Within rSCAN, CsAgHfF$_{6}$ [P312] (shear strain of +2.25% between the [1$\bar{1}$00] and [11$\bar{2}$0] directions) is found to have a computed direct band gap of 3.881 eV.

LuO$_{2}$ [C2/m] was studied in PBEsol, where its highest Γ-point phonon frequency of the simulation cell equals 895.7 cm^-1.

Within r2SCAN, ordered LaP$_{0.5}$Sb$_{0.5}$ [R$\bar{3}$m] is found to have a DOS within ~0.4 eV of E$_{F}$ of 0.143 states/eV per atom and a highest Γ-point phonon frequency of the simulation cell of 216.4 cm^-1.

In$_{2}$GaAs$_{2}$Bi [Cm] was studied in AM05, where its DOS within ~0.2 eV of E$_{F}$ equals 0.049 states/eV per atom.

Pb3MgSe2Te2 [R3m] was studied in r2SCAN, where its a equals 4.370 Å, its length of lattice vector c equals 43.44 Å, its crystal density equals 7.345 g/cc, its mean nearest-neighbour (NN) spacing equals 3.037 Å, its shortest Se–X distance (X in the first shell) equals 2.839 Å and its maximum first-shell bond length around selenium equals 3.175 Å.

Within PBEsol+DMFT, Ba$_{2}$MnZn$_{2}$P$_{2}$O$_{2}$ [I4/mmm] (constrained to the Ba$_{2}$MnZn$_{2}$As$_{2}$O$_{2}$ lattice) is found to have a highest long-lived on-site d-electron moment in the paramagnetic (PM) phase of 4.702 μ_B and a maximum instantaneous local moment of a d shell of 4.731 μ_B.

Within rVV10, SnSSe [P3m1] (remark: without LO-TO splitting) is found to have a maximum zone-center phonon frequency (no LO-TO splitting) of 307 cm^-1.

Within r2SCAN, Cr$_{3}$MnGa$_{2}$ [P4mm] is found to have a DOS within ~0.2 eV of E$_{F}$ of 0.682 states/eV per atom.

Within PBEsol+DMFT, W2TaNbC4 [Pmmm] (on the lattice of Ti2TaNbC4) is found to have a highest long-lived on-site d-electron moment in the paramagnetic (PM) phase of 0.017 μ_B, a maximum instantaneous local moment of a d shell of 1.645 μ_B and a ratio of the quasiparticle effective mass to the band mass of 1.013.

Within r2SCAN+rVV10, BeMg$_{4}$S$_{5}$ [I$\bar{4}$m2] is found to have a computed direct band gap of 3.950 eV.

Within r2SCAN, GaAl$_{2}$P$_{2}$Sb [I$\bar{4}$m2] (external pressure of 1 GPa) (remark: without LO-TO splitting) is found to have a maximum zone-center phonon frequency (no LO-TO splitting) of 428 cm^-1.

Within r2SCAN, ordered Si$_{0.5}$Ge$_{0.5}$ [P3m1] (+3% isotropic strain within the (0001) plane) is found to have a lowest optical phonon frequency at Γ (imaginary shown as negative) of 61.53 cm^-1.

Within BEEF-vdW, CrFeCoSi [F$\bar{4}$3m] is found to have a DOS within ~0.2 eV of E$_{F}$ of 0.728 states/eV per atom, an average electron speed at the Fermi level of 1.449 10⁵ m/s, a DOS spin polarization near E$_{F}$ of 99.84 % and a largest atomic spin magnetic moment of 1.652 μ_B.

Within SevenNet-0 (machine-learned potential), Ba2LaTaO6 [C2/m] is found to have a formation energy per atom of -3.14 eV atom⁻¹.

Ti$_{5}$Sn [Cmmm] was studied in r2SCAN, where its EPC constant λ equals 0.357 and its electronic mean free path at room temperature equals 2.698 nm.

Within r2SCAN, WC-type VN [P$\bar{6}$m2] is found to have an a of 2.732 Å, a length of lattice vector c of 2.638 Å, a crystal density of 6.326 g/cc, a mean nearest-neighbour (NN) spacing of 2.056 Å and a V–neighbour distance averaged over the 6 closest atoms of 2.056 Å. When VN (B1 rock-salt, Fm-3m) is measured, the density is 6.102 g/cm³ (calculated from X-ray lattice constant).

Within PBE0, Sr2ZnAsBi [Cmc21] is found to have a computed band-gap energy of 1.25 eV.

Within PBEsol, MgLaAuP2 [P3m1] (remark: doubtful) is found to have a static ε$_{r}$ of 24.2.

Within r2SCAN, MgPb$_{2}$SnS$_{4}$ [P2/m] (+1.2% uniaxial strain parallel to [100]) is found to have a strain energy of 0.643 meV/atom and an applied uniaxial stress (σ > 0 for tension) of 0.755 GPa.

Within LDA+SOC, TaSe$_{2}$ [R$\bar{3}$m] (+1% isotropic strain within the (0001) plane) is found to have a computed band-gap energy of 0.00 eV. In the lab, unstrained TaSe2 (P63/mmc) shows a band gap of 0 eV (a metal, no gap).

Within PBEsol, the indium gallium aluminum antimonide InGaAl2Sb4 [P-4m2, #115] is found to have a polycrystalline transverse sound velocity of 2.331 km/s and a Debye temperature Θ$_{D}$ from the average sound velocity of 247.9 K.

Within HSE12s, TaW$_{6}$ [R$\bar{3}$m] is found to have a DOS within ~0.2 eV of E$_{F}$ of 0.265 states/eV per atom.

Cs2KAu3Br6 [C2/m] was studied in PBEsol (remark: doubtful), where its harmonic mean of the directional hole effective masses equals 1.819 m0.

AuS$_{2}$Cl [C222$_{1}$] was studied in HSE06+D3, where its computed band-gap energy equals 1.72 eV.